Crystal & Space group & Case & Theory & Volume [Å³/atom] & expt. \\
\hline
CdSnO2 & P4mm, no. 99 & under an applied pressure of 1.5 GPa & r²SCAN+rVV10 & 16.0 & - \\
ScGaN2 & P4/mmm, no. 123 & - & PET-OMAD-S (machine-learned potential) & 10.4 & - \\
Os & P63/mmc & - & DFT (LDA) & 13.7 & volume = 13.99 Å³/atom (diffraction) \\
SnPtSe4 & P2/m, no. 10 & - & PBE+D3(BJ) & 22.5 & - \\
MoPt2-type VNi2 & - & under uniaxial strain of +1% in the [100] direction & DFT-PBEsol & 11.0 & unstrained VNi2 (Immm): volume = 11.57 Å³/atom (diffraction) \\
NbMo3S8 & P-6m2, no. 187 & under uniaxial strain of +1.5% in the [0001] direction & DFT (LDA) & 17.3 & - \\
RhSn & P63/mmc, no. 194 & - & PET-OMat-S (machine-learned potential) & 19.6 & RhSn (P213): volume = 16.90 Å³/atom (diffraction) \\
Ta3VO10 & Pm & at 10 GPa & MACE-MPA-0 (machine-learned potential) & 13.1 & - \\